| crystal | symmetry | system | method | remark | net magnetic moment μ [μB per atom] | lab value |
|---|---|---|---|---|---|---|
| MnS2 | P63mc | sheet, 1 layer | rev-vdW-DF2 | - | 0.9 | - |
| Ba3Ni2O6 | I4/mmm | (101) surface, 11.4 Å film | HSE | - | 0.3 | - |
| Sc3URe8 | P3m1 | - | LDA | - | 0.0 | - |
| Pt$_{5}$Ni | P-62m, No. 189 | - | GGA-PBEsol | - | 0.3 | - |
| Co$_{2}$PtPd | P4/mmm, No. 123 | - | r²SCAN | - | 1.2 | - |
| CoPtCu | P4mm | (110) surface, 7.6 Å film | HSE | - | 0.7 | - |
| FePt$_{2}$ | I4$_{1}$/amd, No. 141 | (001) surface, 23.0 Å thick layer | LDA | - | 1.2 | - |
| Mn$_{3}$PtNi$_{4}$ | C2/m, No. 12 | - | HSE | - | 1.9 | - |
| CoAgCu$_{4}$ | P4mm, No. 99 | (110) surface, 7.3 Å thick layer | HSE | - | 0.3 | - |
| EuGa$_{4}$ | I4/mmm, No. 139 | - | GGA-PBEsol | - | 1.4 | saturation moment per atom = 1.4 μB (BaAl4-type tetragonal, single crystal, in a saturating field, 2 K, isothermal magnetisation) |
| FeGa$_{2}$Al$_{6}$ | P-62m, No. 189 | (10-10) surface, 6.1 Å thick layer | WC | - | 0.1 | - |
| CrAlSe$_{3}$ | Cmc2$_{1}$, No. 36 | - | HSE | - | 0.6 | - |
| CaFeO2Cl | C2/m | - | GGA-PBEsol | not the ground state | 0.8 | - |
| Co$_{5}$Ni$_{2}$ | - | slab model of the (001) surface, slab thickness ca. 11 Å, Miller indices {210} in the underlying cubic lattice, Ru substitution at the outermost Co positions | GGA-PBEsol | - | 1.3 | - |
| MoTlO$_{4}$ | Cmmm, No. 65 | - | HSE12 | - | 0.2 | - |
| MnIr$_{5}$ | - | slab model of the (010) surface, roughly 11 Å in thickness, outermost Ir sites occupied by Co | vdW-DF-cx | - | 0.7 | - |
| Cr$_{5}$Al | Cmmm, No. 65 | (010) surface, 12.1 Å thick layer | r²SCAN | doubtful | 0.5 | - |
| InMnI$_{3}$ | C2/m, No. 12 | (110) surface, 8.5 Å thick layer | HSE12 | not the ground state | 1.0 | - |
| Ir$_{2}$InO$_{6}$ | P-31m, No. 162 | (11-20) surface, 10.2 Å thick layer | GGA-PBEsol | doubtful: the cells may differ in a second way, such as a distortion that only some of them made, so their differences needn't come from the stated change | 0.0 | - |
| CoPt$_{5}$ | Cmmm, No. 65 | (010) surface, 5.8 Å thick layer | N12 | - | 0.6 | - |
| MnAu$_{5}$Cu$_{6}$ | Immm, No. 71 | (001) surface, 17.8 Å thick layer | GGA-PBEsol | - | 0.3 | - |
| La2FeGaC | P4/mmm | - | rMS-RPBEl | - | 0.2 | - |
| ScIn$_{2}$CrO$_{6}$ | R3, No. 146 | - | AK13 | - | 0.3 | - |
| Ca2MnN3 | P-1 | (001) surface, 5.8 Å film | GGA-PBEsol | - | 0.2 | - |
| Ca$_{2}$MnO$_{4}$ | - | slab model of the (010) surface, ~14 Å thick, indexed on the ordered crystal's axes | TASK | - | 0.4 | - |
| RhCo$_{3}$ | P6$_{3}$/mmc, No. 194 | (0001) surface, 6.1 Å thick layer | GGA-PBEsol | doubtful | 1.5 | - |
| NiV$_{2}$Se$_{4}$ | - | slab model of the (010) surface, roughly 8 Å in thickness, outermost Se sites occupied by S | GGA-PBEsol | - | 0.2 | - |
| HfVS$_{2}$Se$_{2}$ | C2/m, No. 12 | - | r2SCAN+SOC | - | 0.2 | - |
| CrPd$_{4}$ | I4/m, No. 87 | - | HISS | not the ground state | 0.8 | - |
| MnCo$_{4}$Ga$_{5}$ | P4/mmm, No. 123 | (110) surface, 4.0 Å thick layer | HSE | - | 1.1 | - |
| FeCoPtNi | I-4m2 | - | r2SCAN+rVV10 | - | 1.5 | Fe0.25Co0.25Ni0.25Pt0.25 (alloy, Fm-3m): saturation moment per atom = 1.464 μB (magnetization isotherm at 50 K) |
| CeTeF | P4/nmm, No. 129 | - | MS-B86bl | - | 0.3 | - |